DFT results

According to PBEsol, ThCo2Ge2 (P4/nmm) (spins alternating (110) planes) (remark: doubtful) has a largest spin moment on one atom of 0.223 μB.
According to PBEsol, rhombohedral Fe1 La1 O6 Sb2 (R3) (pressure: 5 GPa) has a largest spin moment on one atom of 3.883 μB.
At the PBE+U level, tetragonal Co1 F6 Mn1 Na1 (P42nm) shows a largest spin moment on one atom of 3.880 μB.
At the vdW-DF2 level, rhombohedral iron(III) bromide (R-3) (remark: not the ground state) shows a largest spin moment on one atom of 3.719 μB. In the lab, it shows an ordered moment of 4.9 μB (single crystal, for Fe, 4.8 K, single-crystal neutron diffraction).
At the SCAN level, rhombohedral Al1 Bi2 Fe1 O6 (R3) (uniaxial strain ∥ [0001]: +1%) shows a largest spin moment on one atom of 4.066 μB.
According to vdW-DF-cx, Mn2P2S3Se3 (R3) (+3% biaxial strain in the (0001) plane) has a largest spin moment on one atom of 4.285 μB. Measurements on unstrained MnPS1.5Se1.5 (alloy, layered rhombohedral, MnPSe3 type, R-3) find an ordered moment of 4.37 μB (for Mn, 15 K, neutron magnetic PDF).
At the PBE level, Ba2CuS3 (P-6) shows a largest spin moment on one atom of 0.328 μB.
At the LDA level, scacchite (manganese(II) chloride) (remark: not the ground state) shows a largest spin moment on one atom of 4.301 μB.
At the PBE+U level, monoclinic Na2 O9 Ti3 V1 (C2/m) shows a largest spin moment on one atom of 1.020 μB.
According to PBE, CoZn2Al4 (Cmcm) has a largest spin moment on one atom of 0.000 μB.
At the PBE level, Sb2FeGaO6 (R3) (-1% biaxial strain in the (0001) plane) shows a largest spin moment on one atom of 4.113 μB.
At the r²SCAN level, hexagonal Co3 Li2 Nb1 O8 (P63mc) shows a largest spin moment on one atom of 0.000 μB.
At the PBE level, monoclinic O4 V1 W1 (P2/c) (remark: doubtful) shows a largest spin moment on one atom of 2.072 μB.
According to r²SCAN, cadmium chromium selenide spinel (uniaxial strain ∥ [111]: -2%) has a largest spin moment on one atom of 3.173 μB.
According to r²SCAN, monoclinic Na5 Ni9 O16 (P2/m) has a largest spin moment on one atom of 1.590 μB.
According to PBEsol, tetragonal potassium tetrafluoronickelate(II) (I4/mmm) (+1.12% shear deformation between [100] and [001]) has a largest spin moment on one atom of 1.537 μB, an energy relative to the unstrained cell of 0.094 meV/atom and a shear stress of 0.196 GPa. In experiments on unstrained K2NiF4 (K2NiF4 type, I4/mmm), the ordered moment is 2 μB (for Ni).
According to r²SCAN, Ca2FeReO6 (P21/c) has a largest spin moment on one atom of 3.850 μB. In experiments on it, the ordered moment is 4 μB (monoclinic double perovskite, low-temperature phase 1, for Fe, 2 K, neutron powder diffraction).
At the r²SCAN level, cubic In1 O2 V1 (Fd-3m) shows a largest spin moment on one atom of 2.000 μB.
At the r²SCAN level, tetragonal Co1 O7 Sn2 Sr2 (P-421m) shows a largest spin moment on one atom of 2.630 μB.
According to r²SCAN+D3(BJ)-ATM, orthorhombic Hf1 Nb1 O8 Ti2 (Cmm2) (+1.5% shear deformation between [100] and [001]) has a largest spin moment on one atom of 0.307 μB.
According to mBJ, LiHFePO5 (P-1) (spins ferromagnetic) has a largest spin moment on one atom of 4.255 μB.
At the HSE06 level, rhombohedral Al1 Fe1 La2 O6 (R-3) (remark: not the ground state) shows a largest spin moment on one atom of 4.052 μB.
At the WC level, cubic titanium nickel tin (F-43m) (constrained to the HfNiSn lattice) shows a largest spin moment on one atom of 0.000 μB.
At the PBE+U level, trigonal O8 Si2 Sr1 V2 (P-3) shows a largest spin moment on one atom of 1.880 μB.